DFT results

PBE gives γ-cuprous bromide (ε_biax = +1% in the (111) plane) a direction-averaged hole mass mh (harmonic mean) of 0.419 mₑ and an elastic strain energy of 0.662 meV atom⁻¹. When unstrained CuBr (F-43m) is measured, the hole mass is 1.4 m_e (weighted average). vdW-DF-cx predicts that TiMo3Te8 (P-6m2) has a near-Fermi-level density of states (DOS, window half-width ≈ 0.4 eV) of 0.284 states/eV per atom. rev-vdW-DF2 gives Mg3H4O5 (P-3m1) (+2% uniaxial strain along [1-100]) a cell volume per atom of 8.4 Å3/atom. PBE predicts that a sheet of ZrSnSSe3 has a work function Φ of 5.92 eV. PBEsol gives cubic BTO (Pm-3m) (ε_biax = +3% in the (001) plane) a direction-averaged hole mass mh (harmonic mean) of 1.171 mₑ. LDA predicts that rhombohedral CdMnTe2 (R3m) (uniaxial strain ∥ [11-20]: -2.25%) (remark: not the ground state) has a magnetic moment of 1.25 Bohr magnetons per atom. PBE gives tetragonal CdPbSe2 (P-4m2) a direction-averaged hole mass mh (harmonic mean) of 0.682 mₑ. GW (G0W0 from PBEsol) gives argutite (germania) (ε_biax = +1.5% in the (001) plane) a theoretical band-gap energy of 2.94 eV. Measurements on unstrained GeO2 (rutile, P42/mnm) find a band gap of 4.68 eV (10 K, optical absorption). GFN1-xTB (tight binding) predicts that rutile titania (P4_2/mnm) has a cell volume per atom of 9.3 Å3/atom. Measurements on it find a volume of 10.39 Å³/atom (300 K, diffraction). LDA+SOC predicts that wurtzite magnesium telluride (P6_3mc) has a theoretical band-gap energy of 1.83 eV. Experiment gives MgTe (P63mc) a band gap of 3.49 eV (β, wurtzite, direct). PBEsol gives trigonal ordered ZnS0.75Se0.25 (P3m1) (at p = 4.5 GPa) (remark: without LO-TO splitting) a highest optical phonon frequency at Γ of 359 cm^-1. PBE predicts that orthorhombic AuCuSn2 (Pnnm) (uniaxial strain ∥ [010]: -2%) has a cell volume per atom of 21.5 Å3/atom. r2SCAN predicts that orthorhombic TiPtSiGe (Pmc2_1) (ε_biax = +3% in the (001) plane) has an a-axis length of 3.479 Å, a lattice parameter b of 6.670 Å, a lattice parameter c of 5.700 Å, a crystallographic density Dx of 8.628 g/cm³, a ⟨dNN⟩ of 2.504 Å and a minimum first-shell coordination distance d_min of Pt of 2.417 Å. GW (G0W0 from PBE) gives rhombohedral calcium tin oxide (R3m) a theoretical band-gap energy of 3.57 eV. Experimentally, CaSnO3 (Pnma) has an optical gap of 4.44 eV (at an unstated temperature). PBE gives Hf3ZrN4 (Cmmm) a distance from nitrogen to the furthest atom in its first coordination sphere of 2.311 Å. BLYP predicts that a two-dimensional structure of GeSnS2Se2 has an ionisation energy of 5.88 eV.